Computed values

Formula & Symmetry & Case & Functional & Remark & Result & experimental value \\
\hline
LiTmS2 & R-3m & - & r2SCAN meta-GGA & - & average volume per atom 19.7 Å^3/atom & - \\
MoRu5 & Cmmm & -1% biaxial strain in the (001) plane & DFT (PBEsol) & - & average volume per atom 13.5 Å^3/atom & - \\
FeSi2 & Cmce & at 6 GPa & r2SCAN meta-GGA & - & average volume per atom 11.9 Å^3/atom & FeSi2 (Cmce) at ambient pressure: volume = 12.54 Å³/atom (diffraction) \\
As2BiP3Y6 & No. 12 & - & PET-OMat-S (machine-learned potential) & - & modulus of rigidity (Hill average) 45.78 GPa; isotropic Young's modulus in the Voigt–Reuss–Hill (VRH) scheme 113.4 GPa; Voigt-Reuss-Hill Poisson ratio ν_VRH 0.238; isotropic aggregate VP 4.923 km s⁻¹; S-wave velocity of the polycrystalline material 2.887 km s⁻¹; θD from elastic constants 326.7 K & - \\
Pt3Ru & No. 221 & - & OFR2 & - & average volume per atom 14.7 Å^3/atom & - \\
AuGa12PtSr2 & No. 139 & under biaxial strain of +3% in the (100) plane & PET-OMat-S (machine-learned potential) & - & average volume per atom 21.3 Å^3/atom & - \\
Lu3In3Se2S4 & P1 & - & DFT (PBEsol) & - & calculated direct band gap 0.851 eV & - \\
Li6UO6 & R-3m & +2% biaxial strain in the (0001) plane & r2SCAN meta-GGA & without LO-TO splitting & highest Γ-point phonon frequency 706 cm-1 & - \\
Cu3Ta & No. 225 & - & MACE-MPA-0 (machine-learned potential) & - & ΔEf 0.12 eV per atom & - \\
Mg2HgZn2Te5 & I-4m2 & - & DFT (PBEsol) & - & a-axis length 4.445 Å; c-axis length 31.74 Å; crystal density 5.391 g/cc; mean distance to the closest neighbouring atom 2.704 Å & - \\
C8H7NO2 & P21 & at 0.5 GPa & PET-MAD-S 1.6+D3(BJ) (machine-learned potential) & without LO-TO splitting & highest Γ-point phonon frequency 3389 cm-1 & - \\
RbAgSiCl6 & P312 & at 1 GPa & r2SCAN meta-GGA & - & energy at which optical absorption first reaches 10 per micrometre 5.473 eV; reflectivity R(λ = 589 nm) 7.872 %; refractive index at 589 nm 1.780; 589 nm extinction coefficient 0.000; refractive index at 193 nm 2.119; 193 nm extinction coefficient 0.357 & - \\
ordered Hf0.25Zr0.5Ti0.25N & No. 25 & - & HSE06 hybrid DFT & - & DOS within ~0.4 eV of EF 0.296 states/eV per atom & - \\
ordered Mg1.5Hg0.5Ag & No. 123 & - & SevenNet-0 (machine-learned potential) & - & average volume per atom 19.5 Å^3/atom & - \\
GeTa7 & No. 200 & - & PET-OMat-S (machine-learned potential) & - & modulus of rigidity (Hill average) 64.66 GPa; isotropic Young's modulus in the Voigt–Reuss–Hill (VRH) scheme 173.5 GPa; elastic stiffness c11 286.8 GPa; elastic stiffness c12 130.5 GPa; elastic stiffness c44 56.95 GPa; Voigt-Reuss-Hill Poisson ratio ν_VRH 0.342 & - \\
BiCrI6 & No. 5 & - & AM05+U+SOC & - & maximum local spin moment 3.431 μB; maximum absolute site-resolved orbital moment m_orb 0.099 μB & - \\
AgInSe2 & P42/m & +1% uniaxial strain along [100] & DFT (PBEsol) & - & energy difference ΔE with respect to the unstrained lattice 0.065 meV per atom; applied uniaxial stress (σ > 0 for tension) 0.083 GPa & - \\
Ta2TiWCo8 & P-4m2 & - & DFT (PBEsol) & - & ΔEf -0.22 eV per atom & - \\
C46H26Br6N8O12 & No. 2 & under 1 GPa pressure & rVV10 & - & average volume per atom 10.7 Å^3/atom & - \\
CrHfNaTe4 & No. 8 & collinear AFM, moments changing sign from one (001) plane to the next & r2SCAN+rVV10 & - & magnetic moment 0.00 μ_B/atom & - \\
HfS6TaZr & - & free-standing 2D crystal & DFT-LDA & - & DOS within ~0.2 eV of EF 0.353 states/eV per atom & - \\
HfNi4S4 & I-42m & - & DFT (PBEsol) & - & DOS within ~0.2 eV of EF 0.813 states/eV per atom & - \\
Ge5Se4SnTe2 & No. 25 & - & r2SCAN meta-GGA & - & average volume per atom 24.8 Å^3/atom & - \\
AcBi2HgLi2 & No. 164 & - & HSE06 hybrid DFT & - & DOS within ~0.2 eV of EF 0.335 states/eV per atom & - \\
GaAl7P2As6 & Pm & - & SCAN0 & - & calculated energy band gap 2.98 eV & - \\
Al3As3BSb & No. 38 & uniaxial strain ∥ [001]: -3% & DFT (PBEsol) & - & energy difference ΔE with respect to the unstrained lattice 5.057 meV per atom; applied uniaxial stress (σ > 0 for tension) -2.377 GPa & - \\
CaLaIn4 & F-43m & - & MACE-MPA-0 (machine-learned potential) & - & average volume per atom 27.7 Å^3/atom & - \\
As2Ga2Sr & No. 194 & cell parameters taken from SrGa2P2 & HSE06 hybrid DFT & - & calculated direct band gap 0.940 eV & - \\
Mn2Fe3Ga4 & P-3m1 & at 12 GPa & HSE06 hybrid DFT & - & average volume per atom 12.8 Å^3/atom & - \\
C15 Laves phase TaV2 & - & - & HLE17 & - & DOS within ~0.2 eV of EF 1.420 states/eV per atom & - \\
GeO3Zn & No. 11 & - & rSCAN & - & calculated energy band gap 2.30 eV & - \\
CoGaMnRu & No. 160 & - & r2SCAN meta-GGA & doubtful & ΔEf -0.28 eV per atom & - \\